Q: What does the study of doping limits (r2SCAN, against HSE06's band edges) give for Li2BaGeO4 in I-42m?
A: The EC − EF at the n-type doping limit is 1.61 eV.

Task: estimate the r2SCAN meta-GGA result for ZrFe₄Al(311) in F-43m (slab: large).
Answer: S adsorption energy (r2SCAN) -3.21 eV

Q: What does the study of a defect (r2SCAN+rVV10, along one configuration coordinate) give for an In dopant on an As site (InAs) in α-tetraarsenic tetrasulfide?
A: The defect emission linewidth (FWHM) at T = 300 K is 0.31 eV and the Huang-Rhys factor of the defect is 24.7.

Task: estimate the GGA-PBEsol result for Zr5Al3N in P63/mcm.
Answer: average volume per atom 17.9 Å^3/atom

Q: What does r2SCAN meta-GGA give for Nd₃Te₂ in Pnma?
A: The ρ is 7.17 g/cm³, the formation energy with respect to competing phases is -13 meV per atom and the N(EF) is 0.51 per eV per atom.

Q: What does r2SCAN (on a learned potential's structures, which DFT didn't relax again where its forces were small, with any size correction from that potential's own relaxations) give for ScGaO3 in C2/m (ion: Cu, by: interstitial, directions: 1)?
A: The migration energy Em of Cu_i along the easiest route is 0.144 eV.

Q: What does r2SCAN meta-GGA give for Mg₄TeSe₃(10-116) in R3m (atoms: as cut)?
A: The IE (semilocal DFT) is 4.60 eV and the semilocal EA is 2.39 eV.

Task: estimate the r2SCAN meta-GGA result for Fe₄AlGe(31-2) in C2/m.
Answer: γ_surf 1.62 J/m2

Q: What does G0W0 from r2SCAN, before the exciton give for Y₃IrO₆ in R-3?
A: The computed G₀W₀ quasiparticle gap (excitonic effects neglected) is 4.05 eV.

Task: estimate the r2SCAN+rVV10 result for TiAs₂O₇ (titanium pyroarsenate) in C2/c.
Answer: average volume per atom 12.4 Å^3/atom
Experimentally, it has a volume of 12.46 Å³/atom (298 K, diffraction).

Task: estimate the r2SCAN meta-GGA result for a neutral Ni monovacancy (v_Ni) in L21 Ni₂VAl (Ni-rich).
Answer: E_f 0.87 eV

Task: estimate the GGA-PBEsol result for PrAu₂In(110) in Fm-3m.
Answer: work function φ 3.54 eV

Task: estimate the r2SCAN, against HSE06's band edges result for a Hg dopant on a Zn site (HgZn) in ZnTeO₄ in P2/c.
Answer: donor level below the CBM 1.54 eV and deepest defect level measured from the nearest band edge 1.17 eV

Q: What does r2SCAN meta-GGA give for YTa₃N₆ in Ia-3?
A: The formation enthalpy is -1.39 eV per atom.

Task: estimate the r2SCAN+rVV10 result for a neutral Zr monovacancy (VZr) in vacancy-ordered double perovskite thallium zirconium chloride (Zr-rich).
Answer: E_f 12.03 eV

Task: estimate the r2SCAN+rVV10 result for Ba₂Mg₁₅Al₂ in R-3m.
Answer: net magnetic moment μ 0.00 μ_B/atom

Q: What does r2SCAN meta-GGA give for the (100) face of kingstonite (Rh₃S₄)?
A: The work function φ is 5.80 eV.

Q: What does r2SCAN+rVV10 give for Hg2ZnS3 in Cc?
A: The formation enthalpy is -0.45 eV per atom.

Q: What does r2SCANh give for Sc₁₈WMo₂O₃₆ in P-3?
A: The computed VBM–CBM gap is 3.67 eV.

Task: estimate the r2SCAN meta-GGA result for interstitial O in Ti5Si3 in P63/mcm.
Answer: interstitial oxygen binding energy 5.74 eV, effective volume of one added oxygen atom -2.8 Å³ and change in total magnetic moment of the cell on adding one O atom 0.00 μ_B

Q: What does r2SCAN+rVV10 give for Au₂Al₂Te₃Se in C2?
A: The ρ is 6.71 g/cm³, the formation energy with respect to competing phases is 101 meV per atom and the E_coh is 3.52 eV per atom.

Task: estimate the HSE06 hybrid DFT result for ZnCoFe₄O₈ in R3m.
Answer: computed VBM–CBM gap 1.90 eV
Experiment gives ZnCoFe4O8 (alloy, Fd-3m) a band gap of 1.31 eV (diffuse reflectance).

Q: What does r2SCAN meta-GGA give for SrCu₄Si(010) in Cmmm (remark: on the SrSi side of (010), N next to Sr, H to Si)?
A: The adsorption energy ΔE_ads of NH₃ dissociated into neighboring fragments, calculated with r2SCAN is -0.64 eV.

Task: estimate the r2SCAN meta-GGA result for bytízite (Cu₃SbSe₃).
Answer: formation enthalpy -0.18 eV per atom
When it is measured, the formation enthalpy is -164 kJ/mol (298 K, EMF).